According to DFT-HSE06, Sr2Pt4Zn3Al [P-4m2] has a density of states within about 0.4 eV of the Fermi level of 0.287 states/eV per atom.
According to DFT-r2SCAN, a Pt$_\text{Pd}$ center in PdBiSe [P2$_{1}$3, cubic] (1-in-8 replacement) has a density of states within about 0.4 eV of the Fermi level of 0.394 states/eV per atom.
At the BLYP level, a neutral Va$_\text{In}$ center (site 3 of 3) in Sc$_{2}$RhIn$_{8}$ [P4/mmm, tetragonal] (33-atom host supercell) shows a density of states within about 0.4 eV of the Fermi level of 0.426 states/eV per atom.
According to HSE03, HfTaNb2Ni4Si8 [I4mm] has a density of states within about 0.4 eV of the Fermi level of 0.259 states/eV per atom, a spin polarisation near the Fermi level of -19.02 % and a largest spin moment on one atom of 0.573 μB.
According to DFT-PBEsol, a neutral Cu vacancy (site 2 of 2) in Cu3SiTe4 [I-42m] (32-atom cell) has a density of states within about 0.4 eV of the Fermi level of 0.488 states/eV per atom.
At the DFT-r2SCAN level, Fe$_{3}$Si (triiron silicide) [Fm$\bar{3}$m, cubic] shows a density of states within about 0.4 eV of the Fermi level of 0.734 states/eV per atom, a spin polarisation near the Fermi level of -42.21 % and a largest spin moment on one atom of 2.658 μB. Experimentally, it has an ordered moment of 1.35 μB (DO3 ordered, for Fe, polarized neutron diffraction).
According to r²SCAN+rVV10, a Zn$_\text{Pt}$ center (site 1 of 2) in La$_{3}$IrPt$_{2}$ [C2/m, monoclinic] (1-in-12 replacement) has a density of states within about 0.4 eV of the Fermi level of 0.610 states/eV per atom.
At the r²SCAN+rVV10 level, YNi2Ga [P63/mmc] shows a density of states within about 0.4 eV of the Fermi level of 0.577 states/eV per atom.
According to r²SCAN+rVV10, a Si$_\text{Ge}$ center in ScNi$_{9}$Ge$_{2}$ [P4/mmm, tetragonal] (1-in-8 replacement) has a density of states within about 0.4 eV of the Fermi level of 0.737 states/eV per atom.
According to rev-vdW-DF2, a neutral Al-on-Cr antisite in CrAl7 [Fm-3m] (32-atom cell) has a density of states within about 0.4 eV of the Fermi level of 0.480 states/eV per atom, a spin polarisation near the Fermi level of -4.19 %, a net spin moment of the cell of 9.017 μB and a largest spin moment on one atom of 2.685 μB.
According to DFT-PBEsol, a neutral Va$_\text{Cu}$ center in CaCu$_{2}$P$_{2}$ [I4/mmm, tetragonal] (25-atom host supercell) has a density of states within about 0.4 eV of the Fermi level of 0.239 states/eV per atom.
At the BEEF-vdW level, a neutral Ba vacancy in Ba2Pd4GaSb3 [P-4m2] (30-atom cell) shows a density of states within about 0.4 eV of the Fermi level of 0.555 states/eV per atom.